Calculated properties

optB88-vdW run on monoclinic ordered TiPtS1.5Se2.5 (space group Pm, monoclinic), +0.75% [001] uniaxial strain finished: DOS near EF (about ±0.4 eV) = 0.261 states/eV per atom, strain-induced change in total energy = 0.009 meV atom⁻¹, uniaxial stress σ (positive in tension) = 0.191 GPa
r2SCAN+D4 run on monoclinic copper bismuth oxide (CuBiO2) (space group C2/m, monoclinic) (remark: doubtful: it includes the strain energy of another functional's geometry) finished: formation energy = -0.92 eV per atom
HSE06 run on orthorhombic Sr3AsSb (space group Pmmn, orthorhombic), lattice parameters set to Sr3AsBi values finished: calculated Eg = 1.44 eV
r²SCAN run on Cu2Al2SSe3 (space group C2) finished: lowest ω_opt(Γ) (< 0 if imaginary) = 66.15 cm-1
HSE06+D3 run on C2HgN2S2 (space group P21/c) finished: cell volume per atom = 20.4 Å³/atom [measured: C2HgN2S2 (C2/m): volume = 20.12 Å³/atom (diffraction)]
MACE-MPA-0 (machine-learned potential) run on tetragonal ordered MgS0.6Te0.4 (space group I-4m2, tetragonal) finished: K0 = 47 GPa
mBEEF run on monoclinic Cd3Sc3As3SeS2 (space group Cm, monoclinic) finished: effective mass of electrons = 0.27 m_0
PET-OMAD-S (machine-learned potential) run on Al4AsSb3 (space group I-42m) (remark: doubtful) finished: Tr(κL)/3 at 300 K = 28.97 W/mK, κL perpendicular to c at 300 K = 29.99 W/mK, lattice thermal conductivity in the c direction at 300 K = 26.95 W/mK, average κL at 300 K (isotopically pure) = 29.45 W/mK